First-principles data

Q: What does G0W0 with spin-orbit coupling give for Ca2AsI (R-3m)?
A: The theoretical energy gap is 2.78 eV.

Q: What does HSE06 give for AlVO4 (C2/m)?
A: The theoretical energy gap is 3.84 eV.

Experiment gives MgZnO2 (alloy, P63mc) a band gap of 4.5 eV (film).
Q: What does HSE06 give for MgZnO2 (R-3m)?
A: The theoretical energy gap is 4.11 eV.

Task: estimate the HSE06 result for InTeBr (P21/c).
Answer: theoretical energy gap 2.52 eV

Measurements on LaOI (P4/nmm) find a band gap of 4.82 eV (powder, diffuse reflectance).
Q: What does HSE06 give for LaOI (P4/nmm)?
A: The theoretical energy gap is 4.64 eV.

Experiment gives LaSe2 (P21/c) a band gap of 1.06 eV (film, optical transmission).
Task: estimate the DD-r2SCANH with spin-orbit coupling result for LaSe2 (P2_1/c).
Answer: theoretical energy gap 0.81 eV

Task: estimate the r2SCAN result for Ba2Si3O8 (P2_1/c).
Answer: theoretical energy gap 5.22 eV

Task: estimate the r2SCAN result for L12 Mg3Sn.
Answer: theoretical energy gap 0.00 eV

Task: estimate the PBEsol result for ScCuSiH (P-6m2).
Answer: theoretical energy gap 0.00 eV

Task: estimate the rev-vdW-DF2 result for Pd2AlI (I4/mmm).
Answer: theoretical energy gap 0.00 eV

Q: What does r2SCAN+rVV10 give for CrSeCl (F-43m)?
A: The theoretical energy gap is 1.58 eV.

Q: What does HSE06 give for BaHfCl6 (R-3)?
A: The theoretical energy gap is 5.47 eV.